Computed values

CaAg2S2 (P-3m1); DFT-r2SCAN; shear modulus 29 GPa; modulus of elasticity 76 GPa
indium monoselenide (#160); HSE06+D3; computed direct gap E<sub>g</sub>^dir 1.13 eV; density 5.72 g/cm³; decomposition energy (negative if stable) 7 meV/atom; vs observed: smallest direct gap = 1.35 eV (rhombohedral), density = 5.53 g/cm³ (rhombohedral)
cubic Laves phase GdCo<sub>2</sub>; DFT-r2SCAN; density 9.74 g/cm³; decomposition energy (negative if stable) 8 meV/atom; cohesive energy E<sub>c</sub> 4.57 eV atom⁻¹; DOS at the Fermi level 1.01 per eV per atom; vs observed: density = 9.7 g/cm³ (Laves phase)
β-ditantalum nitride; DFT-r2SCAN; formation energy from the elements -1.03 eV atom⁻¹; vs observed: formation enthalpy = -270.7 kJ/mol (298.15 K, combustion bomb calorimetry)
Ag2GaBTe4 (I-4); DFT-HSE06; computed direct gap E<sub>g</sub>^dir 1.61 eV; density 6.09 g/cm³; decomposition energy (negative if stable) 83 meV/atom
Ga1 Ge2 Mg6 (#189); r2SCAN+rVV10; cell volume per atom 19.8 Å3/atom
Au1 K1 Se1 (#63); r2SCAN+rVV10; formation energy from the elements -0.80 eV atom⁻¹
Ca2 Ga2 S4 Se1 (#164); r2SCAN+rVV10; density 3.41 g/cm³; decomposition energy (negative if stable) 117 meV/atom; cohesive energy E<sub>c</sub> 4.27 eV atom⁻¹